DFT results

r2SCAN run on (100)-oriented KSrBP2O8 surface [No. 9] finished: surface energy = 0.62 J m-2
PBEsol run on Hg2GeSiAs4 [No. 82], wavelength: 633, thickness: 10 finished: integrated solar absorptance A_sol of an optically flat surface = 53 %, luminous transmittance in daylight (10 nm film) = 28 %, hyperbolic bandwidth = 0.00 eV, reflectivity difference ΔR between polarisations at λ = 633 nm = 8 points, a* − b* = 3.1
r2SCAN, harmonic run on fluorite-type AuGa2 finished: single-axis r.m.s. atomic displacement √⟨u²⟩ of Au at T = 298 K (r2SCAN meta-GGA) = 0.119 Å
Boltzmann equation in PBEsol run on Rb2LaCl5 [No. 62], temperature: 300 finished: average phonon thermal conductivity at room temperature from Boltzmann transport with the PBEsol functional = 0.467 W m⁻¹ K⁻¹, phonon thermal conductivity κph in the direction where it is lowest, from the Boltzmann equation with the PBEsol functional at room temperature = 0.40 W m⁻¹ K⁻¹, PBEsol-BTE phonon thermal conductivity anisotropy factor (maximum/minimum) at room temperature = 1.49, average phonon linewidth-to-frequency ratio at room temperature from the Boltzmann transport equation with PBEsol = 7.61 %, coherence fraction κC/κL at room temperature (PBEsol, BTE) = 39.37 %
r2SCAN run on (105)-oriented Th3Si2S surface [No. 71] finished: surface energy = 1.11 J m-2
r2SCAN run on HfTa3Ga2 [No. 187] finished: heat of formation = -0.26 eV atom⁻¹
r2SCAN run on Y4IrIn [No. 216] finished: calculated bandgap energy = 0.00 eV
HSE06 run on chalcopyrite MgSiAs2 finished: V/N = 23.4 Å3/atom
AMSET without the carriers' screening of phonons (r2SCAN's bands fitted to HSE06's, with spin-orbit coupling) run on AgZn2AlSe4 [No. 121] finished: fraction of electron scattering due to polar phonons in the pure crystal at 600 K = 96 %, ratio of the maximum n-type power factor along the best axis to the worst-axis power factor at the same carrier concentration (AMSET, 600 K) = 1.0, AMSET power factor at 600 K and optimal electron doping along the most favourable axis = 4.5 μW/(cm K²), electrical conductivity at an electron concentration of 10¹⁹ cm⁻³ and 600 K (AMSET) = 160 S/cm, AMSET carrier mobility at an n-type doping level of 10¹⁹ cm⁻³ and T = 600 K = 100 cm²/(V s)
r2SCAN+rVV10 run on Tl4Pb4Sn [No. 139] finished: V/N = 29.7 Å3/atom
PBEsol run on Hf2Si [No. 140] finished: net magnetic moment μ = 0.00 μB per atom
a model fitted to full electron-phonon transport (PBEsol, on bands fitted to HSE06's, with spin-orbit coupling) run on Cd3Te2S [No. 44], carriers: holes (remark: not converged) finished: highest direction-averaged hole power factor (PF), modeled by a fit to full matrix elements = 7.9 μW/(cm K²)
evGW0 run on GaGeO3 [No. 162] finished: calculated bandgap energy = 4.94 eV
AMSET without the carriers' screening of phonons (r2SCAN's bands fitted to HSE06's, with spin-orbit coupling) run on cubic CdS [No. 216], temperature: 900, bands: hse06, carriers: holes, doping: 19 finished: Seebeck coefficient calculated with AMSET at 900 K and a hole concentration of 10¹⁹ cm⁻³ = 546 uV/K, AMSET power factor S²σ at optimal hole doping at 900 K = 20.1 μW/(cm K²), doping-optimised p-type AMSET power factor along the most favourable axis at 900 K = 20.1 μW/(cm K²), AMSET peak σS² along the most favorable axis divided by σS² along the least favorable axis at equal p-type doping and 900 K = 1.0, maximum p-type thermoelectric figure of merit at 900 K (assumed κL) = 0.96
optB86b-vdW run on W2Si [No. 70] finished: V/N = 14.5 Å3/atom
Meep, on r2SCAN run on Ho2Pt2Cd3 [Cmmm] finished: dense L/S contrast of the mask = 94.0 %, mask's best-focus shift between two pitches = 14.2 nm
r2SCAN run on Hf6N [P-31m] finished: V/N = 19.6 Å3/atom
r2SCAN run on Al2Se3 [Cc] finished: calculated bandgap energy = 2.52 eV [observed: band gap = 3.1 eV]
r2SCAN run on HfNi2B2 [No. 15] finished: calculated bandgap energy = 0.00 eV
anisotropic Eliashberg theory in r2SCAN run on Y3Cu2 [No. 127], spin-orbit: if heavy finished: anisotropic Eliashberg Tc (r2SCAN, with any spin-orbit correction) = 1.1 K
HSE06, with r2SCAN's spin-orbit correction run on BaBi2O4 [No. 12], wavelength: 280, thickness: 1000, diameter: 30, bias: 2, gap: HSE06, bands: semilocal finished: calculated bandgap of the photodiode absorber = 3.51 eV
r2SCAN+rVV10 run on MnHfI6 [P-31c] finished: bulk elastic modulus = 15 GPa
r2SCAN run on Mg4GeSi [No. 166] finished: shear modulus of elasticity = 50 GPa, Young's modulus = 117 GPa
r2SCAN run on TmRh3C [Pm-3m] finished: bulk elastic modulus = 222 GPa